{"compound": "nickel carbodiimide (NiCN2)", "space_group": "P-6m2", "system": "16 GPa", "method": "GGA-PBEsol", "lattice constant a [Å]": 2.885, "lattice constant c [Å]": 9.119, "density [g/cm³]": 4.987, "mean distance to the nearest neighbour [Å]": 1.418, "shortest distance from C to its first shell of neighbours [Å]": 1.235, "longest distance from C to its first shell of neighbours [Å]": 1.235}
{"compound": "K2CaSn2S4", "space_group": "C2/m", "system": "+1.2% biaxial strain in the (100) plane", "method": "r²SCAN", "energy relative to the unstrained cell [meV/atom]": 0.824, "mean in-plane stress, positive in tension [GPa]": 0.358}
{"compound": "Sn3Ge2SiN8", "space_group": "R3m", "system": "at 6 GPa", "method": "DFT-LDA", "calculated smallest direct gap [eV]": 0.923}
{"compound": "Ga3BN3P", "space_group": "P3m1", "method": "r²SCAN", "lattice constant a [Å]": 3.184, "lattice constant c [Å]": 10.55, "density [g/cm³]": 5.250, "mean distance to the nearest neighbour [Å]": 1.861}
{"compound": "Be2SnPbP4", "space_group": "I-4", "method": "PET-OMAD-S (machine-learned potential)", "shear modulus (Hill average) [GPa]": 40.82, "Young's modulus (Hill average) [GPa]": 102.9, "elastic constant C11 [GPa]": 109.0, "elastic constant C12 [GPa]": 53.76, "elastic constant C13 [GPa]": 52.64, "elastic constant C33 [GPa]": 108.3}
{"compound": "Cd2Al3InO8", "space_group": "R-3m", "method": "r²SCAN", "mean electronic relative permittivity": 3.751, "long-wavelength refractive index (mean over directions)": 1.937, "birefringence (extraordinary less ordinary index)": 0.117}
{"compound": "Ge2In2Te5", "space_group": "P-3m1", "method": "LAK", "remark": "doubtful: it includes the strain energy of another functional's geometry", "energy of formation [eV per atom]": -0.14}
{"compound": "YCuSeTe", "space_group": "R-3m", "method": "GGA-PBEsol", "volume [Å³ per atom]": 26.5}
{"compound": "Sr2BN2Br", "space_group": "R-3m", "method": "M05", "calculated smallest direct gap [eV]": 5.347}
{"compound": "Sc3CoAl3Ge2", "space_group": "P-62m", "system": "(10-10)-plane biaxial strain: +0.5%", "method": "DFT-LDA", "calculated band gap [eV]": 0.00}
{"compound": "Cu2ZnSiS3Se", "space_group": "Cm", "method": "PET-MAD-S 1.6+D3(BJ) (machine-learned potential)", "bulk modulus [GPa]": 82}
{"compound": "W4C2SiGe", "space_group": "P-6m2", "method": "PET-OMat-S (machine-learned potential)", "bulk modulus [GPa]": 231}
{"compound": "LiCdCl3", "space_group": "Pm-3m", "method": "CHGNet 0.3.0 (machine-learned potential)", "volume [Å³ per atom]": 28.7}
{"compound": "Si", "space_group": "C2/m", "system": "+4.5% biaxial strain in the (001) plane", "method": "r²SCAN", "volume [Å³ per atom]": 22.2, "observed": "unstrained Si (Fd-3m): volume = 20.02 Å³/atom (diffraction)"}
{"compound": "GaAlO3", "space_group": "R-3", "method": "HSE", "calculated smallest direct gap [eV]": 6.177, "observed": "GaAlO3 (alloy, R-3c): band gap = 6.45 eV (film, XPS energy-loss onset)"}
{"compound": "InGa3P2Bi2", "space_group": "Amm2", "method": "TPSS", "density of states within about 0.2 eV of the Fermi level [states/eV per atom]": 0.076}